DFT results

compound  symmetry  case  measured  functional  remark  result
Ag2ZnSnS4  I-42m  +1% biaxial strain in the (110) plane  -  HSE06  -  calculated E_g^dir 1.367 eV; total energy per atom referenced to zero strain 1.482 meV/atom; average of the two in-plane principal stresses (tension taken as positive) 1.023 GPa
Mg2Zn2S3Se  No. 156  -1% uniaxial deformation along [11-20]  -  HSE06  -  calculated E_g^dir 2.917 eV; total energy per atom referenced to zero strain 0.488 meV/atom; axial stress under uniaxial loading (tensile positive) -0.709 GPa
Cs2PtF4Cl2  No. 139  -  -  HSE06  -  calculated E_g^dir 3.587 eV
CdHg3Se2Te2  No. 35  -  -  revM06  -  calculated E_g^dir 1.506 eV
GaNbO4 (gallium niobate)  No. 216  at the lattice parameters of AlNbO4  -  r2SCANh  -  calculated E_g^dir 6.525 eV
SiGe7  No. 115  -3% uniaxial deformation along [110]  -  HSE06  -  calculated E_g^dir 1.009 eV; total energy per atom referenced to zero strain 6.865 meV/atom; axial stress under uniaxial loading (tensile positive) -3.181 GPa
HfZrS2Se2  No. 8  under uniaxial strain of +3% in the [010] direction, other dimensions fixed  -  HSE06+D3  -  calculated E_g^dir 1.541 eV; total energy per atom referenced to zero strain 8.115 meV/atom; axial stress under uniaxial loading (tensile positive) 3.562 GPa
Ba3Sr3As2PBr3  Cm  +3.6% biaxial strain in the (010) plane  -  PBEsol  -  calculated E_g^dir 1.182 eV
wurtzite BAs  P63mc  -4.5% uniaxial strain along [0001]  unstrained BAs (F-43m): smallest direct gap 4.12 eV (298 K, ellipsometry)  LDA  -  calculated E_g^dir 1.770 eV
rhombohedral bismuth(III) telluride  -  +3% uniaxial deformation along [11-20]  unstrained Bi2Te3 (R-3m): smallest direct gap 0.18 eV  RS-DDH  -  calculated E_g^dir 0.480 eV
Li2H4O2BrI  No. 25  +0.5% uniaxial deformation along [001]  -  PBEsol  -  calculated E_g^dir 3.861 eV
Al5P4As  No. 119  at 3 GPa  -  HSE06  -  calculated E_g^dir 2.298 eV
Na4Au2PSb  No. 38  -  -  evGW0@r2SCAN  -  calculated E_g^dir 0.686 eV
BeZnGe2As4  I-4  +6.75% shear strain between [100] and [001]  -  TASK  -  calculated E_g^dir 1.179 eV
cubic strontium fluoride  -  -  -  DD-RSH-CAM  -  calculated E_g^dir 12.98 eV
Ba2Ca2SiGeSe8  No. 6  -  -  GW (G0W0 from r2SCAN)  -  calculated E_g^dir 3.369 eV
Ti2S4Br3Cl  No. 1  -  -  DD-r2SCANH  -  calculated E_g^dir 2.292 eV
GaRhF6  R-3  on the lattice of InRhF6  -  WC  -  calculated E_g^dir 1.087 eV
β-GaSe  P63/mmc  -  smallest direct gap 1.97 eV (powder, diffuse reflectance)  HSE06+D3(BJ)  -  calculated E_g^dir 1.873 eV
LiCd2GaTe4  No. 121  -  -  PBEsol  -  calculated E_g^dir 1.266 eV
RbCa2Cl5  No. 71  at 4.5 GPa  -  HSE06  -  calculated E_g^dir 6.136 eV
PbCaS2  No. 166  -  -  SOGGA11-X  -  calculated E_g^dir 4.070 eV
Sn3TeSe8  No. 166  -  -  HSE06+D3(BJ)  doubtful: the gap is so narrow that the bands may be crossed or inverted  calculated E_g^dir 0.984 eV
InGa2N3  Imm2  at 5 GPa  -  r2SCAN  -  calculated E_g^dir 1.179 eV
KNa2VO4  No. 121  at 2.5 GPa  -  DD-r2SCANH  -  calculated E_g^dir 7.673 eV
zinc-blende ZnS  F-43m  +0.5% biaxial strain in the (111) plane  unstrained ZnS (cubic, F-43m): band gap 3.68 eV (298 K)  ωB97X  -  calculated E_g^dir 7.960 eV
CsNaLiTaS4  No. 82  at 1 GPa  -  HSE06  -  calculated E_g^dir 3.600 eV
La2Hf2O7 (lanthanum hafnium oxide)  No. 12  -  -  HSE06  -  calculated E_g^dir 5.808 eV
CaGe3S4  No. 6  -  -  HSE06  -  calculated E_g^dir 1.092 eV
Bi2Te2O7  No. 12  +2% uniaxial deformation along [100]  -  DSH  -  calculated E_g^dir 5.053 eV
Zn4As2IBr  No. 82  biaxially strained by -1.6% in the (100) plane  -  GW (G0W0 from HSE06)  -  calculated E_g^dir 2.619 eV
GaAl4P5  No. 119  -  -  r2SCAN0  -  calculated E_g^dir 3.271 eV